Simulation summary

Task: estimate the DFT-PBEsol result for Hf$_5$Se$_4$ (I4/m, no. 87) (same cell size and shape as Hf$_5$Te$_4$).
Answer: calculated energy band gap 0.00 eV

Task: estimate the DFT-PBEsol result for BaAg4Sn (F-43m).
Answer: lowest zone-center optical phonon frequency (negative if imaginary) 53.08 cm-1

Q: What does vdW-DF2 give for AlGaTe$_2$ (Cm, no. 8) (remark: doubtful)?
A: The average electron effective mass is 0.28 mₑ.

Task: estimate the DFT-r2SCAN result for a two-dimensional (2D) nanosheet of TiCl$_3$.
Answer: magnetic moment per atom 0.25 μB per atom

Task: estimate the DFT-HSE06 result for Sr$_2$ZrTiN$_4$ (P4mm, no. 99).
Answer: calculated direct band gap 2.039 eV and directionally averaged hole effective mass (harmonic mean) 0.576 mₑ

Task: estimate the v2-sregTM result for Ni2CoCuSn4 (P-3m1).
Answer: density of states N(E) averaged over approximately E$_F$ ± 0.2 eV 0.588 states/eV per atom

Task: estimate the DD-RSH-CAM result for K2SrTa2O7 (I4/mmm).
Answer: calculated energy band gap 5.18 eV
Experimentally, it has a band gap of 3.8 eV (powder, diffuse reflectance).

Q: What does PET-OMAD-S+D3(BJ) (machine-learned potential) give for HfGeSeTe3 (Cmc21) (at 2 GPa)?
A: The volume is 24.3 Å³ per atom.

Q: What does DD-r2SCANH give for BaAl$_2$TiO$_6$ (R$\bar{3}$, no. 148)?
A: The calculated direct band gap is 6.393 eV and the median optical transition energy is 12.50 eV.

Q: What does DFT-PBEsol give for Cr$_2$ZrS$_4$ (C2/m, no. 12) (FM ordering)?
A: The heat of formation is -1.00 eV per atom.

Q: What does PET-MAD-S 1.6 (machine-learned potential) give for Al2B2P3As (P3m1)?
A: The elastic stiffness coefficient c$_{44}$ is 55.07 GPa, the Poisson's ratio from the Hill-averaged bulk and shear moduli is 0.229, the Vickers hardness (empirical model) is 10.22 GPa, the longitudinal wave velocity of the polycrystalline aggregate is 7.894 km s⁻¹, the polycrystalline transverse sound velocity is 4.683 km s⁻¹ and the Θ$_D$ (elastic) is 608.0 K.

Task: estimate the r2SCAN+D3(BJ) result for C8H7ClO2Ru (P-1).
Answer: a-axis length 6.751 Å, unit-cell parameter b 7.574 Å, c lattice constant 9.407 Å, density ρ 2.059 g cm⁻³, ⟨d$_{NN}$⟩ 1.225 Å and shortest Ru–neighbor distance in the first coordination shell 1.858 Å

Task: estimate the PET-OMat-S (machine-learned potential) result for CoPd2Ni2 (I4mm).
Answer: elastic stiffness coefficient c$_{44}$ 102.4 GPa, Poisson's ratio from the Hill-averaged bulk and shear moduli 0.314, longitudinal wave velocity of the polycrystalline aggregate 5.215 km s⁻¹, polycrystalline transverse sound velocity 2.717 km s⁻¹ and Θ$_D$ (elastic) 387.6 K

Q: What does DFT-PBEsol give for NaBaHgBi (F$\bar{4}$3m, no. 216) (ε$_{biax}$ = +1% in the (111) plane)?
A: The calculated direct band gap is 0.680 eV.

Task: estimate the DFT-PBEsol result for Mg$_2$Zn$_4$Se$_5$Te (Cm, no. 8).
Answer: volume 24.6 Å³ per atom

Task: estimate the DFT-r2SCAN result for In$_2$GaBP$_4$ (I$\bar{4}$2m, no. 121).
Answer: calculated direct band gap 1.092 eV